Formula	Symmetry	Case	Theory	Remark	Result	observed
scandium(III) oxide	R-3c	-3% uniaxial strain along [1-100]	PET-OMat-S (machine-learned potential)	-	energy relative to the unstrained cell 7.401 meV/atom; uniaxial stress, positive in tension -6.568 GPa	-
Ti<sub>2</sub>CSi	Pmmn	-	r²SCAN	-	density 4.255 g/cm³; mean distance to the nearest neighbour 2.190 Å; lattice constant a 3.003 Å; lattice constant b 4.845 Å; lattice constant c 7.287 Å; mean distance from the Ti site to its first shell of neighbours 2.308 Å	-
Hf<sub>3</sub>ZrS<sub>3</sub>Se<sub>5</sub>	P3m1	+3.6% biaxial strain in the (0001) plane	HSE06@PBE	-	calculated smallest direct gap 2.087 eV	-
TiPtS<sub>4</sub>	P2/m	-	vdW-DF-C09	-	calculated smallest direct gap 0.360 eV	-
gadolinium(III) oxide	P6/mmm	-	PBEsol	-	volume 19 Å³/atom	Gd2O3 (Ia-3): volume 15.80 Å³/atom (293 K, diffraction)
MoCr<sub>3</sub>O<sub>8</sub>	Pm	-	PBE	-	formation energy -1.9 eV/atom	-
LaYO3	P3m1	at 10 GPa	PBEsol	-	lattice constant a 3.732 Å; lattice constant c 5.665 Å; density 6.704 g/cm³; mean distance to the nearest neighbour 2.270 Å; shortest distance from O to its first shell of neighbours 2.165 Å; longest distance from O to its first shell of neighbours 3.005 Å	-
MgZnSc<sub>4</sub>O<sub>8</sub>	F-43m	-1.2% uniaxial strain along [001]	PBEsol	-	volume 12 Å³/atom	-
tetragonal BaTiO3	P4mm	-	PBEsol	-	density 6.072 g/cm³; mean distance to the nearest neighbour 2.086 Å; lattice constant a 3.962 Å; lattice constant c 4.062 Å; mean distance from the Ba site to its 8 nearest neighbours 2.794 Å	density 6.08 g/cm³ (tetragonal, 293 K), a = 3.98, c = 4.03 Å (tetragonal)
MgZnPI	P3m1	+0.8% biaxial strain in the (0001) plane	PBEsol	without LO-TO splitting	highest zone-center phonon 379 cm-1	-
Ti<sub>2</sub>MoAlC<sub>2</sub>	P6<sub>3</sub>mc	-2% biaxial strain in the (11-20) plane	r²SCAN	-	density of states within about 0.4 eV of the Fermi level 0.326 states/eV per atom; energy relative to the unstrained cell 13.78 meV/atom; mean in-plane stress, positive in tension -9.063 GPa	-
W<sub>4</sub>S<sub>7</sub>Se	P3m1	at 2 GPa	PBE+D3(BJ)	-	change in volume -3.215 %	-
cubic perovskite cesium strontium trifluoride	-	-	HSE06@PBE	-	calculated smallest direct gap 8.533 eV	-
AsF<sub>4</sub>I	P4/nmm	-	PBE+D3(BJ)	-	calculated band gap 0.0 eV	-
Ba<sub>2</sub>TiSnO<sub>6</sub>	Amm2	+2.4% uniaxial strain along [100], other dimensions held	HSE06	-	calculated smallest direct gap 3.866 eV	-
InGa<sub>2</sub>N<sub>3</sub>	I-4m2	+2% uniaxial strain along [001]	r²SCAN	-	volume 13 Å³/atom	-
InGa<sub>3</sub>As<sub>3</sub>Bi	Amm2	at 1 GPa	SevenNet-0 (machine-learned potential)	-	volume 27 Å³/atom	-
AgNCO	R3m	-	PET-OMAD-S (machine-learned potential)	-	volume 15 Å³/atom	-
CaPbSn<sub>2</sub>O<sub>6</sub>	Pmm2	-	PBE	-	electron effective mass 0.25 m_e	-
Hg<sub>5</sub>Se<sub>2</sub>Te<sub>3</sub>	Cm	-	Stillinger-Weber (force field)	-	lowest optical phonon at the zone centre (negative if imaginary) 41.62 cm⁻¹	-
C14 TiZn<sub>2</sub>	P6<sub>3</sub>/mmc	+1.5% biaxial strain in the (0001) plane	PET-OMat-S (machine-learned potential)	-	volume 16 Å³/atom	unstrained TiZn2 (P63/mmc): volume 15.19 Å³/atom (diffraction)
Cs2MnF6	Fm-3m	-	PBEsol	doubtful	electron effective mass 8.33 m_e	-
MnFePd<sub>3</sub>Pt<sub>3</sub>	Amm2	-	PET-OMat-S (machine-learned potential)	-	bulk modulus 173 GPa	-
RbO<sub>3</sub>Br	R3m	on the lattice of CsO3Br	PBEsol	without LO-TO splitting	highest zone-center phonon 778 cm-1	-
HfCoSi	F-43m	-	MS2	-	volume 16 Å³/atom	-
CoTiSbO<sub>6</sub>	P4<sub>2</sub>nm	-	r²SCAN	-	largest spin moment on one atom 3.060 μB	-
CeNi<sub>4</sub>Sn	Cmmm	-	rSCAN	doubtful: it includes the strain energy of another functional's geometry	formation energy -0.3 eV/atom	-
CuCo2GaO4	C2/m	+1.6% biaxial strain in the (100) plane	PBE	-	density of states within about 0.2 eV of the Fermi level 0.250 states/eV per atom	-
Pt3Al4	C2/m	on the lattice of Ni3Al4	PBE	-	density of states within about 0.2 eV of the Fermi level 0.308 states/eV per atom	-
Ga<sub>2</sub>AlAs<sub>3</sub>	Imm2	-	SevenNet-l3i5 (machine-learned potential)	-	volume 24 Å³/atom	-
TiTa	Cmmm	-	EAM (force field)	without LO-TO splitting	highest zone-center phonon 243 cm-1	-
HfZr<sub>3</sub>Si<sub>4</sub>	Pm	-	MACE-MPA-0 (machine-learned potential)	-	volume 17 Å³/atom	-